DFT results

* Y3Al5O12 garnet: HSE06+D3 bulk modulus B 196 GPa; vs measured: bulk modulus = 178.2 GPa (ceramic)
* vanadyl molybdate (P4/n, #85): LAK (remark: in its own antiferromagnetic order) magnetic moment per atom 0.0 Bohr magnetons per atom
* Li2In2SiS6 (Cc, #9): HSE06 calculated band gap 3.3 eV; vs measured: band gap = 3.61 eV (powder)
* θ-Fe4Al13 (C2/m): optB88-vdW length of lattice vector a 15.393 angstrom, unit cell dimension b 8.032 angstrom, unit-cell parameter c 12.431 angstrom, unit-cell angle β 107.71 deg; vs measured: a = 15.495, b = 8.084, c = 12.491 Å (monoclinic, powder XRD, on the paper's own axes)
* NaCl-type lanthanum monosulphide: PBE (remark: the same as its TO mode, since it is a metal in this method) long-wavelength LO phonon frequency ω_LO 252 1/cm
* C15 ZrMo2 (Fd-3m): HSE06+D3 polycrystalline shear modulus G 74.2 GPa, polycrystalline elastic modulus E 201 GPa, isotropic Poisson ratio ν 0.351, elastic constant C11 309 GPa, elastic constant C12 182 GPa, elastic constant C13 182 GPa; vs measured: shear modulus = 66.1 GPa (C15 Laves, polycrystal, sample with 5% Mo, corrected for porosity, ultrasonic pulse-echo)
* KEuSiS4 (P21, #4): r2SCAN+D4 spin contribution to the Eu magnetic moment 6.35 μB
* K4Si23 (potassium silicide) (Pm-3n, #223): HSE06+D3 atomic volume 19 Å³ per atom; vs measured: volume = 20.24 Å³/atom (diffraction)
* KTP-type KTA: PBEsol optical dielectric constant 3.81
* rhombohedral praseodymium orthoaluminate: BEEF-vdW ΔE_f -3.3 eV per atom
* zircon-type europium vanadate: HSE06+D3 magnetic moment per atom 1.0 Bohr magnetons per atom
* anduoite (ruthenium diarsenide): PBE0 ΔE_f -0.6 eV per atom